InCo2Hf (No. 71)
functional: PBEsol
net moment: 0.26 μB per atom

Ca2SbF (No. 59)
functional: PET-MAD-S 1.6 (machine-learned potential)
bulk modulus: 44 GPa

BaSi2 (P4332), -2% biaxial strain in the (111) plane
functional: HSE06
remark: without LO-TO splitting
top optical phonon: 398 cm⁻¹
experiment: BaSi2 (orthorhombic, Pnma): highest zone-centre phonon = 486 cm⁻¹ (film, Raman microscopy)

AuNa2KSe2 (No. 58)
functional: N12
remark: without LO-TO splitting
top optical phonon: 234 cm⁻¹

Bi2In2Se5 (No. 164), -1.5% (0001) biaxial strain
functional: HSE06+D3(BJ)
energy relative to the unstrained cell: 3.108 meV/atom
mean in-plane stress, positive in tension: -1.361 GPa

C3ClN (No. 11)
functional: r2SCAN+D3(BJ)
energy of formation: 0.61 eV per atom

NaNb3O8 (sodium triniobate) (No. 15)
functional: r2SCAN+D3(BJ)-ATM
remark: doubtful: it includes the strain energy of another functional's geometry
energy of formation: -2.86 eV per atom

Cu2Hf (No. 191), +1.5% (0001) biaxial strain
functional: r2SCAN
remark: doubtful
energy relative to the unstrained cell: 5.696 meV/atom

Ga3AsSb2 (No. 115)
functional: PBEsol
energy of formation: -0.16 eV per atom

InCsS2 (No. 15), in the CsGaS2 lattice
functional: DD-r2SCANH+SOC
theoretical smallest direct gap: 4.637 eV

CaK2H3F (No. 71), +0.5% (001) biaxial strain
functional: r2SCAN
energy relative to the unstrained cell: 0.213 meV/atom
mean in-plane stress, positive in tension: 0.348 GPa

Al3Ag2Sr (No. 191)
functional: r2SCAN
lattice constant a: 5.616 Å
lattice constant c: 4.433 Å
density: 5.269 g/cm³
mean distance to the nearest neighbour: 2.829 Å
mean distance from Ag to its 6 nearest neighbours: 2.746 Å

Cd3MgSeTe3 (No. 160)
functional: r2SCAN
volume: 33.0 Å³ per atom

Si3As4 (No. 176)
functional: PET-OMat-S (machine-learned potential)
volume: 25.5 Å³ per atom

AgCo2Zr2 (No. 71)
functional: PBEsol
volume: 16.0 Å³ per atom

PbLi2GeS4 (No. 121)
functional: r2SCAN
volume: 20.9 Å³ per atom

AgYPd2 (P4/mmm)
functional: PBEsol
volume: 17.9 Å³ per atom

ScBi3Se3Te3 (No. 160)
functional: vdW-DF-cx
mean electron mass: 0.23 electron masses

Au2SrSiSSe3 (No. 1)
functional: evGW@r2SCAN
theoretical band gap: 2.35 eV

MgBa2 (No. 139)
functional: r2SCAN
energy of formation: -0.04 eV per atom

NaIn2BiI6 (R3)
functional: HISS
theoretical smallest direct gap: 2.893 eV
hole mass (harmonic mean over directions): 2.919 m_e
shear modulus (Hill average): 3.09 GPa
Young's modulus (Hill average): 8.54 GPa
elastic constant C11: 18.20 GPa
elastic constant C12: 13.76 GPa

Al4Ga3InSr2Ba2 (No. 107)
functional: PBEsol+D3
theoretical band gap: 0.00 eV

AuNi2 (No. 227)
functional: PBEsol
density of states within about 0.2 eV of the Fermi level: 0.984 states/eV per atom
Drude plasma energy (mean over directions): 4.963 eV
resistivity times mean free path, ρλ (mean over directions): 7.556 10⁻¹⁶ Ω m²

Hf2CaSrO6 (No. 26)
functional: r2SCAN
mean electron mass: 0.75 electron masses